Al2PSb in Cm, (010) surface, 4.1 Å film; HSE06@PBE; ionization energy 5.85 eV
tetragonal strontium titanate, (100) facet, t_film = 5.6 Å; PBE; ionization energy 5.45 eV; vs lab value: SrTiO3 (cubic perovskite, Pm-3m): ionisation energy 7.5 eV ((001) face, photoelectron spectroscopy)
ZrO2 in P42/nmc, (100) surface, 9.1 Å film; PBE; ionization energy 5.07 eV
NaBiO2 in C2/c, (001) facet, t_film = 9.6 Å; PBE; ionization energy 4.54 eV
tapiolite iron(II) tantalate, (100) facet, t_film = 7.2 Å; r2SCAN; ionization energy 5.29 eV
cesium tin(IV) iodide double perovskite, (111) facet, t_film = 20.9 Å; PBE; ionization energy 5.70 eV; vs lab value: Cs2SnI6 (Fm-3m): ionisation energy 5.94 eV (powder, 300 K, UPS)
Ba2OS in R-3m, (11-20) facet, t_film = 4.1 Å; optB86b-vdW; ionization energy 3.96 eV
Li9Bi2Sb in Immm, (001) facet, t_film = 21.0 Å; r2SCAN+D3(BJ); ionization energy 4.04 eV
ZrSiC2 in P63mc, (11-20) facet, t_film = 6.6 Å; PBE; ionization energy 3.25 eV
LiGaS2 in P3m1, (11-20) surface, 11.4 Å film; LDA; ionization energy 5.93 eV
ordered Ga0.5Al0.5P in P3m1, (11-20) facet, t_film = 7.8 Å; PW91; ionization energy 5.66 eV
diamond-cubic germanium, (001) facet, 4.3 Å thick hydrogen-passivated film; PBE0@PBE; ionization energy 6.24 eV
rutile tin dioxide, (100) facet, t_film = 7.2 Å; PBEsol; ionization energy 8.00 eV; vs lab value: SnO2 (rutile, P42/mnm): ionisation energy 8.5 eV
CdHgZn3S5 in R3m, (11-20) surface, 3.9 Å film; r2SCAN; ionization energy 6.19 eV
RbInBr4 in P21/c, (010) facet, t_film = 7.2 Å; HSE06@PBE; ionization energy 7.31 eV
Sn3SSe5, ultrathin sheet; r2SCAN (remark: doubtful); ionization energy 6.33 eV
zinc-blende cadmium selenide, (110) facet, t_film = 12.9 Å; PBE; ionization energy 5.73 eV; vs lab value: CdSe (wurtzite, P63mc): ionisation energy 6.62 eV ((110) face, photothreshold)
zinc-blende Si0.5Ge0.5, (110) facet, 9.9 Å thick hydrogen-passivated film; LDA; ionization energy 4.31 eV
indium nitride, thin film exposing the (11-20) face, roughly 7 Å in thickness, outermost In sites occupied by Ga; PBE; ionization energy 5.66 eV
ordered InP0.5Sb0.5 in R3m, (11-20) facet, t_film = 6.6 Å; PBE; ionization energy 4.83 eV
aluminum phosphide in R-3m, (0001) facet, t_film = 6.6 Å; HSE06; ionization energy 6.08 eV
PbSnSeTe in R3m, (11-20) facet, t_film = 8.7 Å; r2SCAN; ionization energy 4.70 eV
corundum-type In2O3 in R-3c, (0001) surface, 9.7 Å film; PBEsol; ionization energy 6.56 eV; vs lab value: In2O3 (Ia-3): ionisation energy 8.15 eV
MgAs2O6 in P42/mnm, (100) facet, t_film = 6.7 Å; HSE06@PBE; ionization energy 9.73 eV
SnGe2O6 in C2/c, (001) surface, 10.6 Å film; LAK; ionization energy 7.53 eV
Ga2AlP2As in P3m1, (11-20) facet, t_film = 3.9 Å; RPBE; ionization energy 5.41 eV
ZrSeTe in R3m, ultrathin sheet, 1 monolayer; PBE (remark: doubtful); ionization energy 5.46 eV
Sc5InN6 in C2/m, (100) facet, t_film = 6.8 Å; PBE; ionization energy 3.74 eV
ordered Ga0.5Al0.5Sb in Pmc21, (010) facet, t_film = 22.7 Å; HSE06@PBE; ionization energy 4.88 eV
Sr2ZnWO6 in P21/c, (010) surface, 11.2 Å film; r2SCAN; ionization energy 6.27 eV
Sn2CGe in Pmn21, (100) facet, t_film = 7.8 Å; PBEsol; ionization energy 4.47 eV
CsGaS2-mC16 in C2/c, (001) facet, t_film = 11.1 Å; PBE+D3(BJ); ionization energy 5.20 eV